Computed values

When bulk SnSe (orthorhombic (GeS-type, Pnma)) is measured, the band gap is 0.99 eV (single crystal, 20 K, x-polarised optical absorption). A (001) slab of NaCl-type tin(II) selenide (6.0 Å slab) was studied in hybrid DFT (HSE06), where its calculated E_gap equals 1.5 eV.
Experiment gives TiO2 (P42/mnm) a = 4.594 Å (rutile) and a density of 4.23 g/cm³ (rutile). Within DFT (PBEsol), rutile titania (space group P42/mnm) is found to have a lattice parameter along the a axis of 4.594 Å, a cell length c of 2.943 Å, a crystal density of 4.271 g/cc, an average nearest-neighbor distance ⟨d_NN⟩ of 1.944 Å and a minimum atomic pair distance r_min of 1.944 Å.
Experimentally, GaS (3-layer polytype, R-3m) has a band gap of 2.55 eV (film, room-temperature photoluminescence). Within HSE06@PBE, a nanosheet of GaS (gallium(II) sulfide) (space group R-3m) (3-layer stack) is found to have a calculated minimum direct band gap of 2.730 eV.
Ta substituting for Hf (site 1 of 2) in Hf3ZrO8 (space group Amm2) (1 in 6) was studied in DFT (r2SCAN), where its net spin magnetisation per cell equals 1 Bohr magnetons.